DFT results

Crystal	Symmetry	System	Functional	V/N [Å^3/atom]	observed
SrPt3Al2	P6/mmm	-	optB88-vdW	18.6	volume = 18.02 Å³/atom (293 K, diffraction)
LuCo2Ge2	I4/mmm	+3% uniaxial strain along [001]	MACE-MPA-0 (machine-learned potential)	15.6	-
Nb2Ru3Sn2	R3m, No. 160	-	r2SCAN	17.5	-
ordered Hf0.5Zr0.5Au	P4mm, No. 99	-	vdW-DF3-opt2	19.4	-
GaLaSSe	Pm, No. 6	-	LC-ωPBE+SOC	23.3	-
AuInPd	C2/m, No. 12	-	PBEsol	17.2	-
SrSn2Sb2	C2/m	-	HSE06	32.6	-
M'-GdO4Ta	-	-2% biaxial strain parallel to (001)	r2SCAN0	12.2	unstrained GdO4Ta (P2/c): volume = 12.61 Å³/atom (diffraction)
Rh2Si2Zn	P4/mbm, No. 127	-	r2SCAN	13.6	-
Al3As2GaGeSe	Cm, No. 8	-	HSE06	23.4	-
ordered Sc0.5Ga0.5N	R-3m, No. 166	at 2.5 gigapascals	PET-OMat-S (machine-learned potential)	10.5	-
CoMo2Nb3	P4/mmm, No. 123	-	PBEsol	15.5	-